half-Heusler YPdBi (F-43m): theory against experiment

Lattice constant a. Calculations give 6.724 Å with PBE, 6.626 Å with PBEsol and 6.687 Å with r2SCAN. Experiment gives 6.638 Å (half-Heusler C1b, powder XRD).

Band gap. Calculations give 0.00 eV with WC, 0.19 eV with r2SCAN+rVV10, 0.00 eV with BLYP, 0.18 eV with r2SCAN, 0.29 eV with TASK, 0.00 eV with LDA (VWN), 0.00 eV with revPBE, 0.31 eV with HSE06, 0.00 eV with vdW-DF2, 0.17 eV with LDA and 0.00 eV with PBE. In the lab it is 0.1 eV (4.6 K, scanning tunnelling spectroscopy).